Calculated properties

CsRb3H4Po4 in Imm2 by HSE06 hybrid DFT (remark: doubtful) => theoretical lowest direct band-gap energy E_dir 0.638 eV
CsLuO2 in R-3m by DFT (PBEsol) => theoretical lowest direct band-gap energy E_dir 2.482 eV
ZnCdSn3O8 in Cm, +1.5% uniaxial strain along [010], other dimensions held by HSE06 hybrid DFT => theoretical lowest direct band-gap energy E_dir 2.917 eV
CsCdGaCl6 in P312, on the lattice of CsPbGaCl6 by N12-SX => theoretical lowest direct band-gap energy E_dir 4.502 eV
paraelectric BaAl2O4, -0.75% uniaxial strain along [1-100] by r2SCAN meta-GGA => theoretical lowest direct band-gap energy E_dir 4.715 eV; vs experimental value: BaAl2O4 (P63): optical gap = 6.5 eV (roughly, at 10 K, by ultraviolet excitation spectroscopy, on a powder)
CuCdGaS3 in Cm, -3% biaxial strain in the (001) plane by PBE0 => theoretical lowest direct band-gap energy E_dir 2.170 eV
Al8PAs3Sb4 in R3m by HISS+SOC => theoretical lowest direct band-gap energy E_dir 1.142 eV
LaInO3 in P6_3/mmc, -2% uniaxial strain along [11-20] by HSE06 hybrid DFT => theoretical lowest direct band-gap energy E_dir 3.988 eV, energy relative to the unstrained structure 2.816 meV per atom, longitudinal stress in uniaxial tension (+) or compression (−) -2.894 GPa